First-principles data

When the (11-20) facet of CaAuAs (No. 186) (11.0-Å-thick slab) is calculated with DFT-LDA, the ionization energy is 4.3 eV.

As measured, SrCrO4 (P21/c) has a volume of 14.26 Å³/atom (diffraction). When SrCrO4 (No. 74) is calculated with GGA-PBEsol, the volume is 15 Å³/atom.

When a sheet of TeSe2 is calculated with N12, the electron affinity is 3.5 eV.

When Li4Ge2S5O (Cm) is calculated with HSE, the volume is 18 Å³/atom.

When Sb substituting for Ca in CaTi2O4 (Cmcm) (1 in 6) is calculated with HISS, the density of states within about 0.4 eV of the Fermi level is 0.107 states/eV per atom.

When RbAgSe3 (C2/c) is calculated with r²SCAN, the lattice constant a is 6.597 Å, the lattice constant b is 12.24 Å and the lattice constant c is 7.857 Å.

When Ag2SnSe3 (Cmc21) is calculated with GGA-PBEsol, the bulk modulus is 52 GPa.

We ran r²SCAN on Sc5AuAl4 (No. 123) and found that its lattice constant a is 3.381 Å, its lattice constant c is 16.86 Å, its density is 4.564 g/cm³, its mean distance to the nearest neighbour is 2.918 Å and its shortest distance between two atoms is 2.915 Å.

When a neutral As vacancy (site 2 of 5) in InAl5As5Sb (Cm) (36-atom cell) is calculated with revTPSS (remark: doubtful: the moment doesn't fit the electron count, so bands are partly filled on this k-mesh), the net spin moment of the cell is 0.500 μB and the largest spin moment on one atom is 0.031 μB.

We ran r²SCAN on a chlorine-on-oxygen substitution (next to 1 W) in h-WO3 (No. 193) (1/18 substitution) (remark: doubtful) and found that its substitution energy is 2.0 eV.

When Ga5Al3N6P2 (No. 8) is calculated with r²SCAN, the density of states within about 0.4 eV of the Fermi level is 0.027 states/eV per atom.

We ran MACE-MPA-0 (machine-learned potential) on MnPtRhPd6 (No. 8) (remark: not the ground state) and found that its bulk modulus is 166 GPa.

When Cr2GaC (Cr2AlC type, P63/mmc) is measured, the band gap is 0 eV (a metal, no gap). When Cr2GaC (R-3m) is calculated with DFT-LDA, the computed band gap is 0.0 eV.

We ran GGA-PBEsol on a thin film exposing the (10-11) face of Mn3Sn2 (approximately 9 Å thick, with Ga on the outermost Sn sites) (remark: doubtful) and found that its density of states within about 0.2 eV of the Fermi level is 0.834 states/eV per atom, its spin polarisation near the Fermi level is -0.12 % and its largest spin moment on one atom is 2.641 μB.

When the (001) surface of ZnO2 (Pa-3) (4.9 Å film) is calculated with HSE, the electron affinity is 2.4 eV.

We ran optB86b-vdW on the (110) surface of In2SnBr2I2 (C2/m) (12.4 Å film) and found that its ionization energy is 5.6 eV.